Calculated properties

Compound & Symmetry & Functional & Calculated least direct gap [eV] & experiment \\
\hline
BeF₂ & I-43m & DFT-HSE06 & 10.35 & - \\
Cu₂ZnGeSe₄ & P-42c & DFT-HSE06 & 1.04 & Cu2ZnGeSe4 (I-4): band gap 1.38 eV (powder, diffuse reflectance) \\
CsMnI₃ & P6₃/mmc & r²SCAN+U+rVV10 & 3.32 & - \\
VSbO₄ & P1 & r²SCAN+rVV10 & 0.86 & - \\
La₆NiI₁₀ & P-1 & DFT-HSE06 & 0.40 & - \\
La₂Cr₂O₃Se₂ & I4/mmm & DFT-HSE06 & 1.61 & - \\
K2NiBr6 & P-3m1 & DFT-HSE06 & 1.10 & - \\
PbLuO₂F & Pnma & r²SCAN+rVV10 & 2.02 & - \\